Calculated properties

HgCdP4 (space group Pc) was studied in hybrid DFT (HSE06), where its computed E$_{g}$ (direct) equals 2.34 eV and its computed band gap in the presence of spin-orbit coupling equals 2.02 eV.

Within hybrid DFT (HSE06), Hf2O3Te (space group Pcca) is found to have a computed E$_{g}$ (direct) of 1.95 eV.

Within hybrid DFT (HSE06), orthorhombic Sr$_{5}$Ge$_{2}$Te$_{2}$ (space group Cmce) is found to have a computed E$_{g}$ (direct) of 1.37 eV and a computed band gap in the presence of spin-orbit coupling of 1.34 eV.

monoclinic hafnium tin oxide Hf$_{3}$SnO$_{8}$ (space group P2) was studied in hybrid DFT (HSE06), where its computed E$_{g}$ (direct) equals 5.63 eV and its computed band gap in the presence of spin-orbit coupling equals 5.51 eV.

Within hybrid DFT (HSE06), monoclinic TiSi$_{2}$O$_{6}$ (space group C2) is found to have a computed E$_{g}$ (direct) of 6.19 eV.

Within r²SCAN+U, tetragonal titanium oxide TiO$_{2}$ (space group I4/mmm) is found to have a computed E$_{g}$ (direct) of 2.95 eV. As measured, TiO2 (anatase, I41/amd) has a smallest direct gap of 3.5 eV.

MgTa2N4 (space group Cmcm) was studied in hybrid DFT (HSE06), where its computed E$_{g}$ (direct) equals 1.86 eV and its computed band gap in the presence of spin-orbit coupling equals 1.29 eV.

hexagonal ordered CaTe$_{0.5}$Se$_{0.5}$ (space group P6$_{3}$/mmc) was studied in hybrid DFT (HSE06), where its computed E$_{g}$ (direct) equals 3.26 eV and its computed band gap in the presence of spin-orbit coupling equals 2.02 eV.

orthorhombic sodium vanadium selenide Na$_{3}$VSe$_{4}$ (space group Pna2$_{1}$) was studied in hybrid DFT (HSE06), where its computed E$_{g}$ (direct) equals 1.87 eV.

ZnIn2S4 (space group P4122) was studied in hybrid DFT (HSE06), where its computed E$_{g}$ (direct) equals 1.87 eV. Measurements on ZnIn2S4 (hexagonal, P63mc) find a band gap of 2.4 eV (powder, UV-vis diffuse reflectance).

Within hybrid DFT (HSE06), orthorhombic CdSiAs$_{2}$ (space group Pca2$_{1}$) is found to have a computed E$_{g}$ (direct) of 1.56 eV. In the lab, CdSiAs2 (I-42d) shows a band gap of 1.6 eV.

BaS2 (space group C2/c) was studied in hybrid DFT (HSE06), where its computed E$_{g}$ (direct) equals 2.75 eV and its computed band gap in the presence of spin-orbit coupling equals 2.72 eV. When BaS2 (C2/c) is measured, the band gap is 2.7 eV (film, 295 K, optical transmission).

orthorhombic TeO$_{2}$ (space group Pbcn) was studied in hybrid DFT (HSE06), where its computed E$_{g}$ (direct) equals 3.75 eV. As measured, TeO2 (alpha-TeO2 (paratellurite), P41212) has a smallest direct gap of 3.79 eV (powder, diffuse reflectance spectroscopy).

tetragonal strontium bismuth oxide SrBi$_{2}$O$_{4}$ (space group I4/mmm) was studied in hybrid DFT (HSE06), where its computed E$_{g}$ (direct) equals 2.14 eV.

Within hybrid DFT (HSE06), YZnAsO (space group R-3m) is found to have a computed E$_{g}$ (direct) of 1.51 eV, a computed band gap in the presence of spin-orbit coupling of 1.33 eV, a volumetric mass density of 5.82 g/cm^3 and a decomposition energy (negative if stable) of 14 meV atom⁻¹. In the lab, YZnAsO (P4/nmm) shows a band gap of 1.9 eV (optical).

Within hybrid DFT (HSE06), AlBO3 (space group C2/c) is found to have a computed E$_{g}$ (direct) of 8.92 eV.

Within hybrid DFT (HSE06), orthorhombic OsC$_{2}$O$_{2}$I$_{2}$ (space group Fdd2) is found to have a computed E$_{g}$ (direct) of 3.15 eV and a computed band gap in the presence of spin-orbit coupling of 2.74 eV.

Li2ZrO3 (space group C2/c) was studied in hybrid DFT (HSE06), where its computed E$_{g}$ (direct) equals 6.02 eV and its computed band gap in the presence of spin-orbit coupling equals 5.83 eV.

orthorhombic copper tungsten oxide Cu$_{2}$WO$_{4}$ (space group Pbcn) was studied in hybrid DFT (HSE06), where its computed E$_{g}$ (direct) equals 3.01 eV. In experiments on Cu2WO4 (P1), the band gap is 1.97 eV (powder, diffuse reflectance).

cubic lithium tungsten oxide Li$_{2}$WO$_{4}$ (space group Fd-3m) was studied in PBE0, where its computed E$_{g}$ (direct) equals 7.28 eV, its computed band gap in the presence of spin-orbit coupling equals 7.24 eV, its volumetric mass density equals 5.73 g/cm^3 and its decomposition energy (negative if stable) equals 49 meV atom⁻¹. In experiments on Li2WO4 (R-3), the optical gap is 4.1 eV (direct-transition Tauc fit, Kubelka-Munk Tauc plot).

Within hybrid DFT (HSE06), Be2W3P4N12 (space group Cmcm) is found to have a computed E$_{g}$ (direct) of 3.18 eV and a computed band gap in the presence of spin-orbit coupling of 3.04 eV.

tetragonal InPO$_{4}$ (space group I4$_{1}$/amd) was studied in DFT (r2SCAN), where its computed E$_{g}$ (direct) equals 3.98 eV.

Within hybrid DFT (HSE06), Sn2B2O7 (space group C2/m) is found to have a computed E$_{g}$ (direct) of 4.09 eV and a computed band gap in the presence of spin-orbit coupling of 3.96 eV.

Within hybrid DFT (HSE06), tetragonal Sr$_{2}$GeO$_{4}$ (space group I4/mmm) is found to have a computed E$_{g}$ (direct) of 5.01 eV and a computed band gap in the presence of spin-orbit coupling of 4.59 eV.